{"compound": "monoclinic NaIn3Cr2Cl9", "space_group": "C2/m, #12", "method": "r²SCAN+U+rVV10", "energy above hull [meV/atom]": 49, "density [g/cm³]": 3.58}
{"compound": "triclinic C26H31NO3", "space_group": "P1, #1", "method": "r²SCAN+rVV10", "elastic constant (C45) [GPa]": 1.1, "elastic constant (C46) [GPa]": -0.9, "elastic constant (C56) [GPa]": 0.2}
{"compound": "trigonal CsNi2S3", "space_group": "P-3m1, #164", "method": "r²SCAN shifted to the HSE06 gap", "refractive index at long wavelengths": 2.93, "electronic permittivity": 8.61, "refractive index at 589 nm": 3.28, "birefringence at long wavelengths": 0.843, "birefringence at 589 nm": 0.865, "onset of direct absorption at 1 per μm [eV]": 1.54}
{"compound": "hexagonal PbCd2Ni6Te3O18", "space_group": "P63/m, #176", "method": "r²SCAN+U", "distance to the next valence band of its spin [eV]": 0.00}
{"compound": "tetragonal Pd6AuBi", "space_group": "P4/mmm, #123", "method": "r2SCAN meta-GGA", "resistivity times mean free path along worst axis [×10⁻¹⁶ Ω m²]": 14.4}
{"compound": "cubic NiTe2", "space_group": "Pa-3, #205", "method": "HSE06 hybrid DFT", "calculated band gap [eV]": 0.0, "lab value": "NiTe2 (P-3m1): band gap 0 eV (a metal, no gap)"}
{"compound": "Rb3NpO4(OH)2·3H2O", "space_group": "C2/c", "method": "r²SCAN shifted to the HSE06 gap + SOC", "onset of direct absorption at 1 per μm [eV]": 3.86, "calculated onset above band gap [eV]": 0.40, "onset of direct absorption at 10 per μm [eV]": 4.80, "direct absorption at 589 nm [per μm]": 0.00, "efficiency of an ideal solar cell 0.5 μm thick by direct absorption [%]": 0.3}
{"compound": "rhombohedral Tl3VF6", "space_group": "R-3m, #166", "method": "r²SCAN+U", "elastic constant (C11) [GPa]": 47.0, "elastic constant (C12) [GPa]": 21.8, "elastic constant (C13) [GPa]": 18.8, "elastic constant (C33) [GPa]": 39.7, "elastic constant (C44) [GPa]": 11.1, "elastic constant (C14) [GPa]": -4.9}
{"compound": "double perovskite LiLa2IrO6", "method": "r2SCAN meta-GGA", "magnetic moment [μB per atom]": 0.0}
{"compound": "BaAg3As2", "space_group": "C2/m", "method": "r2SCAN meta-GGA", "permittivity at 633 nm (ε1)": 11, "permittivity at 633 nm (ε2)": 12}
{"compound": "RbCeSiS4", "space_group": "P21", "method": "r²SCAN+rVV10", "electrons per atom (filled shells, S 3p)": 4.7, "band centre from the valence band top (filled shells, S 3p) [eV]": -3.26}
{"compound": "Ag3Au4Ga4", "space_group": "P-1", "method": "r2SCAN meta-GGA", "electrons per atom (filled shells, Ag 4d)": 9.8, "band centre from the Fermi level (filled shells, Ag 4d) [eV]": -4.88, "electrons per atom (filled shells, Au 5d)": 9.6, "band centre from the Fermi level (filled shells, Au 5d) [eV]": -5.04, "electrons per atom (filled shells, Ga 4s)": 1.3, "band centre from the Fermi level (filled shells, Ga 4s) [eV]": -6.34}
{"compound": "orthorhombic Ba2LaGaSe5", "space_group": "Cmc21, #36", "method": "r²SCAN + SOC", "valence spin splitting [meV]": 0.00, "valence spin splitting coefficient α [eV Å]": 0.10, "conduction spin splitting [meV]": 0.00, "conduction spin splitting coefficient α [eV Å]": 0.08}
{"compound": "Dy-211 (BaDy2CuO5)", "method": "r²SCAN+U", "quadrupole coupling size (Cu) [MHz]": 72.4, "highest NQR line (Cu) [MHz]": 36.2}
{"compound": "monoclinic MnTa6C3S6", "space_group": "C2/m, #12", "method": "r2SCAN meta-GGA", "bulk modulus [GPa]": 106}
{"compound": "C6H4N2Se", "space_group": "P21/c", "method": "r²SCAN + SOC", "r2SCAN gap with the coupling [eV]": 3.50}